Calculated properties

lithium monoboride [P63/mmc] was studied in PBEsol+SOC, where its lowest Γ-point phonon frequency excluding acoustic modes (imaginary reported as negative) equals 106.7 cm-1.
Within HSE06, ZnBr3 [C2] is found to have a lowest Γ-point phonon frequency excluding acoustic modes (imaginary reported as negative) of 25.26 cm-1.
Within r2SCAN, SrTa2S5O [Cm] (-1% axial strain in the [001] direction) is found to have a lowest Γ-point phonon frequency excluding acoustic modes (imaginary reported as negative) of -46.33 cm-1, a one-third of the trace of the high-frequency dielectric tensor of 7.201 and an orientationally averaged refractive index in the long-wavelength limit of 2.683.
Within HSE06, the calcium cadmium phosphide Ca3Cd2P4 [C2/m] is found to have a lowest Γ-point phonon frequency excluding acoustic modes (imaginary reported as negative) of 65.27 cm-1.
In4GaP2Sb3 [R3m] was studied in r2SCAN, where its lowest Γ-point phonon frequency excluding acoustic modes (imaginary reported as negative) equals 28.41 cm-1.
Mg3Zn2Se2Te3 [R3m] was studied in r2SCAN, where its lowest Γ-point phonon frequency excluding acoustic modes (imaginary reported as negative) equals 28.91 cm-1.
Within rigid-ion Morse (force field), barium orthogermanate [I4/mmm] (+1% axial strain in the [001] direction) is found to have a lowest Γ-point phonon frequency excluding acoustic modes (imaginary reported as negative) of 101.5 cm-1.
Within MACE-MPA-0 (machine-learned potential), the barium lead tantalum oxide Ba3PbTa2O9 [P-3m1] is found to have a lowest Γ-point phonon frequency excluding acoustic modes (imaginary reported as negative) of -101.1 cm-1.
Within r2SCAN, the Ca-Au-Li compound CaAuLi [Imm2] is found to have a lowest Γ-point phonon frequency excluding acoustic modes (imaginary reported as negative) of 52.66 cm-1.
Within r2SCAN, the Ag-Cu compound Ag4Cu [I4/mmm] is found to have a lowest Γ-point phonon frequency excluding acoustic modes (imaginary reported as negative) of 67.01 cm-1.
Within PBEsol, the rubidium potassium sodium antimonide RbKNaSb [P63mc] is found to have a lowest Γ-point phonon frequency excluding acoustic modes (imaginary reported as negative) of 37.17 cm-1.
delafossite PdCoO2 (+0.5% axial strain in the [0001] direction) was studied in PBEsol, where its lowest Γ-point phonon frequency excluding acoustic modes (imaginary reported as negative) equals 160.3 cm-1, its phonon-limited basal-plane resistivity at 300 K equals 3.003 μΩ-cm, its phonon contribution to the c-axis resistivity at 300 K equals 371.9 μΩ-cm, its electron-phonon coupling strength λ equals 0.053 and its average distance an electron travels between collisions at 300 K equals 47.88 nm. In experiments on PdCoO2 (delafossite 3R, R-3m), the resistivity is 3.1 μΩ cm (in the basal plane, 295 K, four-wire transport on focused-ion-beam-patterned crystal). In experiments on unstrained PdCoO2 (delafossite, R-3m), the resistivity is 2100 μΩ cm (along c, 298 K).
CdAl4P4Te [R3m] (+2% strain along the [11-20] axis, no transverse cell relaxation) was studied in PBEsol, where its lowest Γ-point phonon frequency excluding acoustic modes (imaginary reported as negative) equals 30.04 cm-1.
Within MACE-MPA-0 (machine-learned potential), the Zr-Ir-Ni-Zn compound Zr3IrNi2Zn3 [P-62m] is found to have a lowest Γ-point phonon frequency excluding acoustic modes (imaginary reported as negative) of 92.66 cm-1.
Within r2SCAN, the magnesium tantalum nitride Mg3TaN3 [Cmcm] is found to have a lowest Γ-point phonon frequency excluding acoustic modes (imaginary reported as negative) of 43.01 cm-1.
Within PBEsol, Li2ScO6I [R-3] (at 8 GPa) is found to have a lowest Γ-point phonon frequency excluding acoustic modes (imaginary reported as negative) of 132.8 cm-1, a one-third of the trace of the high-frequency dielectric tensor of 4.101, an orientationally averaged refractive index in the long-wavelength limit of 2.025 and a birefringence (n_e − n_o) of 0.039.